- HgCrTe4 (P2/m): r2SCAN meta-GGA magnetic moment per atom 0.0 Bohr magnetons per atom
- Al2Tm (Fd-3m): rSCAN magnetic moment per atom 0.5 Bohr magnetons per atom; vs experimental value: saturation moment per atom 2.137 μB (2 K, SQUID magnetometry)
- Pt3Fe (I4/mmm), (001) plane strained biaxially by +0.75%: r2SCAN+rVV10 magnetic moment per atom 1.1 Bohr magnetons per atom; vs experimental value: unstrained Pt3Fe (disordered, Fm-3m): saturation moment per atom 1 μB (disordered by plastic deformation, 24.9 at.% Fe)
- Fe6Mn (C2/m), +3% uniaxial deformation along [010], cell otherwise fixed: DFT (PBEsol) (remark: not the ground state; doubtful) magnetic moment per atom 0.7 Bohr magnetons per atom
- Rh2UGe2 (I4/mmm): PBEsol+SOC magnetic moment per atom 0.0 Bohr magnetons per atom
- Cr2Se3 (chromium(III) selenide) (P-31c), (0001) plane strained biaxially by +3%, remaining dimensions unchanged: r2SCAN meta-GGA magnetic moment per atom 1.2 Bohr magnetons per atom
- NiFeRh4Zr2 (Cmmm): DFT (PBEsol) magnetic moment per atom 0.5 Bohr magnetons per atom
- V3NbCN3 (P3m1): DFT (PBEsol) magnetic moment per atom 0.1 Bohr magnetons per atom
- Cr3Ti5C2N2 (C2): N12 magnetic moment per atom 0.1 Bohr magnetons per atom
- NiIn2Co5 (R3m), constrained to the Co5Pd2Ni lattice: DFT (PBEsol) magnetic moment per atom 1.0 Bohr magnetons per atom
- PtCo (R-3m), on the lattice of PtRu: BEEF-vdW magnetic moment per atom 1.1 Bohr magnetons per atom; vs experimental value: unstrained PtCo (P4/mmm): saturation moment per atom 1.2 μB (magnetization)
- Heusler InAg2Gd: HSE06 hybrid DFT magnetic moment per atom 1.8 Bohr magnetons per atom